First-principles data

formula & symmetry & case & theory & remark & result & experiment \\
\hline
ZrSc7Sb4 & I-42m & - & r2SCAN+SOC & - & E$_f$ -0.90 eV atom⁻¹ & - \\
Co1 Cu7 & Fm$\bar{3}$m, No. 225 & - & GGA-PBEsol & not the ground state & bulk modulus 172 GPa & - \\
Al1 Ga3 Sb4 & P3m1, No. 156 & - & optB86b-vdW & - & E$_f$ -0.12 eV atom⁻¹ & - \\
WRuIr2 & Cmcm & - & PET-MAD-S 1.6 (machine-learned potential) & - & Voigt–Reuss–Hill shear modulus 172.0 GPa; Young's modulus E in the Hill approximation 428.7 GPa; Poisson's ratio ν$_H$ in the Hill approximation 0.246; aggregate compressional wave velocity V$_P$ 5.129 km s⁻¹; shear sound speed (polycrystalline) 2.977 km s⁻¹; Θ$_D$ (elastic) 405.0 K & - \\
P4 Sc3 V1 & P3m1, No. 156 & - & PET-OMat-S (machine-learned potential) & - & atomic volume 17.6 Å³ per atom & - \\
Cu2 In4 Ni1 & R$\bar{3}$m, No. 166 & +3% isotropic strain within the (0001) plane & optB86b-vdW & - & near-Fermi-level density of states (DOS, window half-width ≈ 0.2 eV) 0.440 states/eV per atom & - \\
Br1 Cl3 Cs2 I2 Sn1 & Fmm2, No. 42 & +2% isotropic strain within the (100) plane & r2SCAN meta-GGA & - & largest Cs–ligand distance in the first coordination shell 4.111 angstrom; relative change in the (100) interplanar spacing -2.676 % & - \\
Li2ZnSnS2Se2 & C2 & - & GGA-PBEsol & - & E$_f$ -0.84 eV atom⁻¹ & - \\
wurtzite indium nitride & P6$_3$mc, No. 186 & [1$\bar{1}$00]–[0001] shear strain: +1.5% & GGA-PBEsol & - & computed band gap 0.00 eV & unstrained InN (P63mc): band gap = 0.7 eV (photoluminescence) \\
F6 Hg1 Mg1 Na2 & R3, No. 146 & uniaxially strained by -1% along [1$\bar{1}$00] & r2SCAN meta-GGA & - & static dielectric constant κ 6.3 & - \\
I1 N1 Zn2 & P6$_3$/mmc, No. 194 & external pressure of 0.5 GPa & r2SCAN meta-GGA & - & lattice parameter a 3.473 angstrom; unit-cell parameter c 12.61 angstrom; mass density 6.852 g cm⁻³; mean distance to the closest neighbouring atom 2.404 angstrom; mean Zn-site bond distance (CN = 3) 2.203 angstrom & - \\
Br1 Cl3 Ge2 Y4 & Cm, No. 8 & - & r2SCAN+D3(BJ) & - & mass density 4.229 g cm⁻³; mean distance to the closest neighbouring atom 2.830 angstrom; lattice parameter a 20.02 angstrom; b-axis lattice constant 4.081 angstrom; unit-cell parameter c 7.061 angstrom; angle between the a and c axes of the conventional cell 110.7 deg & - \\
Al3 Ta2 W1 & R$\bar{3}$m, No. 166 & - & rev-vdW-DF2 & - & atomic volume 16.1 Å³ per atom & - \\
C2 Ta1 V1 & Pmmn, No. 59 & - & HSE12s+SOC & - & computed band gap 0.00 eV & - \\
BaSrCaF6 & Imm2 & - & GGA-PBEsol & - & average electron effective mass 0.52 m_0 & - \\
Pb5 Se4 Te1 & R$\bar{3}$m, No. 166 & +2% isotropic strain within the (0001) plane & r2SCAN meta-GGA & without LO-TO splitting & top zone-centre optical mode 141 cm⁻¹ & - \\
Cs1 K2 Nb1 O4 & I$\bar{4}$, No. 82 & - & MACE-MPA-0 (machine-learned potential) & - & Voigt–Reuss–Hill shear modulus 8.02 GPa; Young's modulus E in the Hill approximation 22.03 GPa; C$_{11}$ 39.91 GPa; C$_{12}$ 20.18 GPa; C$_{13}$ 24.66 GPa; C$_{33}$ 42.40 GPa & - \\
TiCoPtGa & I-4m2 & at 4 GPa & TM & - & near-Fermi-level density of states (DOS, window half-width ≈ 0.2 eV) 0.328 states/eV per atom; average v$_F$ 2.402 10⁵ m/s & - \\
LaBi2O4Br & P4/mmm & +1.6% uniaxial strain along [100] & WC & - & ΔE vs. the undeformed cell 1.661 meV per atom; σ$_{uniaxial}$ (tensile > 0) 1.871 GPa & - \\
WNb2CN2 & Amm2 & - & r2SCAN meta-GGA & - & E$_f$ -0.88 eV atom⁻¹ & - \\
Au2Ni3Sn2 & R-3m & - & HISS+SOC & - & computed band gap 0.00 eV & - \\
Sc3Se2S2 & C2/m & +1% biaxial strain in the (001) plane & HSE06 hybrid DFT & - & atomic volume 21.4 Å³ per atom & - \\
Cu2 W3 & I4/mmm, No. 139 & - & HSE12s+SOC & - & atomic volume 14.4 Å³ per atom & - \\
Al4 As3 B1 Sb2 & Cm, No. 8 & - & evGW0@PBEsol & - & computed band gap 1.31 eV & - \\
La3YS8 & P1 & - & r2SCAN meta-GGA & - & min. optical phonon freq. at Γ (imag. as negative) 59.34 cm⁻¹; mean clamped-ion dielectric constant 6.086; isotropically averaged refractive index n(λ → ∞) 2.467 & - \\
Ge2 Hf1 Ti1 & R$\bar{3}$m, No. 166 & - & r2SCAN meta-GGA & - & atomic volume 18.6 Å³ per atom & - \\
Ni4 Si1 Y1 & Cmmm, No. 65 & constrained to the YNi$_4$Al lattice & HSE06 hybrid DFT & - & computed band gap 0.00 eV & - \\
Cs2 Mo1 O2 S2 & C2/c, No. 15 & -3.6% isotropic strain within the (001) plane & HSE06 hybrid DFT & - & computed band gap 3.10 eV & - \\
calcium fluoride & Fm$\bar{3}$m, No. 225 & +3% biaxial strain in (110), no Poisson relaxation & PET-OMat-S (machine-learned potential) & - & ΔE vs. the undeformed cell 13.19 meV per atom; average in-plane stress (σ$_{xx}$ + σ$_{yy}$)/2 (tensile > 0) 4.661 GPa & - \\
BaPdO3 & P63mc & - & GGA-PBEsol & - & atomic volume 14.8 Å³ per atom & - \\
RuSn2 & I4/mcm & +0.8% biaxial strain in the (100) plane & GGA-PBEsol & - & min. optical phonon freq. at Γ (imag. as negative) 77.03 cm⁻¹ & - \\
Ba2 S2 Se2 Ti1 & I4/mmm, No. 139 & constrained to the Ba$_2$HfS$_2$Se$_2$ lattice & GGA-PBEsol & - & near-Fermi-level density of states (DOS, window half-width ≈ 0.2 eV) 0.299 states/eV per atom & - \\